DFT results

tetragonal RhTa₅ (P4/mmm), under biaxial strain of +1% in the (001) plane | HSE06 | theoretical bandgap energy: 0.00 eV
hexagonal AuTi₄C₂Sb (P-6m2) | LAK | theoretical bandgap energy: 0.00 eV
cubic ZnCuRuV (F-43m) | HSE06 | theoretical bandgap energy: 0.00 eV
γ-cesium lead iodide, under biaxial strain of -1% in the (001) plane | r²SCAN | theoretical bandgap energy: 2.92 eV
monoclinic strontium nitride (C2/m) | r2SCAN+D4 | theoretical bandgap energy: 1.17 eV
rhombohedral AlGa₆As₇ (R3m) | PBEsol | theoretical bandgap energy: 0.54 eV
monoclinic Cd₃MgCa₂Sb₄ (Cm) | LDA | theoretical bandgap energy: 0.31 eV
MgAs2O6 (P-31m) | SCAN0 | theoretical bandgap energy: 6.29 eV
In2AlP2As (Cm), at 2 GPa | HSE06 | theoretical bandgap energy: 1.78 eV
cubic iron disilicide (Fm-3m) | GW (G0W0@PBE) | theoretical bandgap energy: 0.00 eV [lab value: FeSi2 (β, Cmce): band gap 0.86 eV (quasidirect)]
scheelite-type SrMoO4 (I41/a) | PBEsol | theoretical bandgap energy: 3.69 eV
corundum-type indium sulfide | HSE06 | theoretical bandgap energy: 1.40 eV [lab value: In2S3 (I41/amd): band gap 2.1 eV]
tetragonal Zn₄TaTi (P4/mmm), in the unit cell of TiVZn₄ | HSE06 | theoretical bandgap energy: 0.00 eV
rhombohedral Ge₄Si (R3m) | PBEsol | theoretical bandgap energy: 0.30 eV [lab value: Ge0.8Si0.2 (alloy, Fd-3m): band gap 0.86 eV (single crystal)]
cubic HgMg₃Te₄ (P-43m), pressurized to 8 GPa | rev-vdW-DF2 | theoretical bandgap energy: 1.37 eV
tetragonal AlGaSc₃N₅ (I4mm) | RS-DDH | theoretical bandgap energy: 1.26 eV
rhombohedral zirconium diselenide (R-3m), pressurized to 4 GPa | PBEsol | theoretical bandgap energy: 0.00 eV [lab value: ZrSe2 (phase not stated) at ambient pressure: band gap 1.2 eV (single crystal, 298 K, indirect, E perpendicular to c, optical transmission)]
GaAl2P3 (I-4m2), -2% biaxial strain in the (001) plane | HSE06 | theoretical bandgap energy: 2.10 eV
orthorhombic Sc₄P₃S (Cmmm) | HSE06 | theoretical bandgap energy: 0.00 eV
ilmenite-type ZnGeO3 (R-3) | MN15-L | theoretical bandgap energy: 3.38 eV
tetragonal In₄AuAgCa₆ (I4/mmm) | HISS | theoretical bandgap energy: 0.00 eV
tetragonal Al₃Ir₄W (P4/mmm) | HSE12+SOC | theoretical bandgap energy: 0.00 eV
rhombohedral barium hexafluoronickelate(IV) (R-3m), uniaxially strained by +2% along [1-100], zero transverse strain | r²SCAN | theoretical bandgap energy: 2.19 eV
CoPtO₂ delafossite, applied [1-100]–[11-20] shear of +3% | HSE06 | theoretical bandgap energy: 0.00 eV [lab value: unstrained CoPtO2 (delafossite 3R, R-3m): band gap 0 eV (metallic, no gap)]